r2SCAN+rVV10 run on K₂PtI₆ (P4/mnc) finished: cell volume per atom = 37 Å^3/atom; vs measured: volume = 37.90 Å³/atom (diffraction)
r2SCAN meta-GGA run on PrAg4Zn (F-43m) finished: cell volume per atom = 20 Å^3/atom
r2SCAN+D4 run on S₂Br (Pban) finished: cell volume per atom = 34 Å^3/atom
r2SCAN+rVV10 run on LaNiPO (P4/nmm) finished: cell volume per atom = 16 Å^3/atom; vs measured: volume = 16.58 Å³/atom (296 K, diffraction)
r2SCAN meta-GGA run on MgZr₅Cu₂ (P4/mmm) finished: cell volume per atom = 20 Å^3/atom
r2SCAN+rVV10 run on Cu₂MnGeS₄ (Pmn2₁) finished: cell volume per atom = 19 Å^3/atom
r2SCAN+U run on Li₂Ni₄TeO₈ (I4/mmm) finished: cell volume per atom = 10 Å^3/atom
r2SCAN meta-GGA run on Mg2NiH6 (Fm-3m) finished: cell volume per atom = 7 Å^3/atom
LAK run on KMgAlP₂ (Cmme) finished: cell volume per atom = 24 Å^3/atom
r2SCAN+rVV10 run on HgPd(CN)₂ (Imm2) finished: cell volume per atom = 17 Å^3/atom
r2SCAN meta-GGA run on KSrCuMoO₆ (F4̄3m) finished: cell volume per atom = 12 Å^3/atom
r2SCAN+rVV10 run on CsTiF4 (P4/mmm) finished: cell volume per atom = 17 Å^3/atom; vs measured: CsTiF4 (P4/nmm): volume = 16.91 Å³/atom (diffraction)
r2SCAN+U+rVV10 run on Mn₂F₅ (P1̄) finished: cell volume per atom = 13 Å^3/atom
r2SCAN+rVV10 run on BaAlPH₂ (Pnma) finished: cell volume per atom = 23 Å^3/atom
r2SCAN meta-GGA run on KPt₃Ge₂ (Cmcm) finished: cell volume per atom = 21 Å^3/atom
r2SCAN+rVV10 run on KNaLa2O4 (Pmma) finished: cell volume per atom = 18 Å^3/atom